With HSEsol, we obtain for Ag2PdBr6 [No. 12] a ΔE vs. competing phases of 19 meV per atom.

With DFT (r2SCAN), we obtain for CaCu5-type ThIr5 a ρ_calc of 18.75 g cm⁻³, a ΔE vs. competing phases of 29 meV per atom, an atomisation energy per atom of 7.39 eV atom⁻¹ and a DOS at the Fermi level of 0.99 per eV per atom.

With r2SCAN+rVV10, we obtain for NaAuTe4 [P2/c] a ΔH_f of -0.29 eV atom⁻¹.

Calculations on IrIn4 [P4/mmm] with DFT (r2SCAN) yield a volume of 24.5 Å³ per atom.

With r2SCAN+rVV10, we obtain for Mn2VS3 [No. 193] a ΔH_f of -1.17 eV atom⁻¹.

Calculations on Sr2Lu6O11 [No. 6] with DFT (r2SCAN) yield a ρ_calc of 9.06 g cm⁻³, a ΔE vs. competing phases of 66 meV per atom and an atomisation energy per atom of 6.83 eV atom⁻¹.

With r2SCAN+rVV10, we obtain for CuAlCr2Se4 [No. 82] a ρ_calc of 4.68 g cm⁻³, a ΔE vs. competing phases of 197 meV per atom, an atomisation energy per atom of 3.85 eV atom⁻¹ and a DOS at the Fermi level of 0.38 per eV per atom.

With DFT (PBE), we obtain for Gd2NCl3 [No. 15] a ΔH_f of -2.15 eV atom⁻¹.

Calculations on rubidium germanium chloride [No. 161] with r2SCAN+rVV10 yield a ΔH_f of -1.54 eV atom⁻¹.

Calculations on Li3GeBO5 [P21] with DFT (PBE) yield a ρ_calc of 3.30 g cm⁻³, a ΔE vs. competing phases of 49 meV per atom and an atomisation energy per atom of 5.13 eV atom⁻¹.

As measured, CuAlS2 (I-42d) has a volume of 18.38 Å³/atom (diffraction). Calculations on chalcopyrite copper aluminum disulfide [No. 122] with DFT (r2SCAN) yield a volume of 18.3 Å³ per atom.

Calculations on Ti4H7 [No. 215] with DFT (PBE) yield a ΔH_f of -0.47 eV atom⁻¹.

Calculations on ScCrTe6 [No. 148] with hybrid DFT (HSE06) yield a calculated VBM–CBM gap of 0.77 eV.

Calculations on Cs3HgMn2Cl9 [No. 166] with r2SCAN+U+rVV10 yield a total magnetic moment per atom of 0.00 Bohr magnetons per atom.

With DFT (r2SCAN), we obtain for rubidium lead trichloride [No. 204] a calculated VBM–CBM gap of 2.93 eV.

Calculations on Mo6Co16Si7 [No. 225] with DFT (r2SCAN) yield a ρ_calc of 8.54 g cm⁻³, an atomisation energy per atom of 5.13 eV atom⁻¹ and a DOS at the Fermi level of 0.71 per eV per atom.

With G₀W₀@r2SCAN, we obtain for CsZnAuS2 [No. 67] (start: r²SCAN) a G0W0-corrected r2SCAN minimum direct band gap of 3.31 eV and an E_g,dir − E_g (G0W0 on r2SCAN) of 0.05 eV.

Experimentally, Cu2CoSnSe4 (I-42m) has a density of 5.66 g/cm³ (tetragonal, X-ray density). Calculations on stannite-type copper cobalt tin selenide with DFT (r2SCAN) yield a ρ_calc of 5.69 g cm⁻³, a ΔE vs. competing phases of -1 meV per atom and an atomisation energy per atom of 3.59 eV atom⁻¹.

Calculations on cubic Laves phase NpOs2 with the Hubbard-I limit (on PBEsol, with multiplets scaled as the lanthanides' are) yield a Hubbard-I f-ion valence of 4 and an energy to transfer an electron from the valence band to the f shell (Hubbard-I) of 0.1 eV.

In the lab, MnCO3 (R-3c) shows a density of 3.7 g/cm³ (rhombohedral, single crystal). With r2SCAN+U+rVV10, we obtain for rhodochrosite (manganese carbonate) a ρ_calc of 3.74 g cm⁻³ and a ΔE vs. competing phases of -173 meV per atom.

With DFT (r2SCAN), we obtain for NaTa3BS4 [No. 6] (NM calculation) a volume of 18.4 Å³ per atom.

Experiment gives Yb4Bi3 (I-43d) a bulk modulus of 32 GPa (anti-Th3P4, polycrystal, 298 K, high-pressure X-ray diffraction). Calculations on Yb4Bi3 [No. 220] with DFT (PBE) yield a B of 40 GPa, an elastic shear modulus of 23 GPa and a Young modulus of 58 GPa.

With r2SCAN+rVV10, we obtain for Li2ReO3 [No. 167] a ΔH_f of -1.88 eV atom⁻¹.

With hybrid DFT (HSE06), we obtain for Ru2SnGe2 [No. 116] a calculated E_g^dir of 0.81 eV.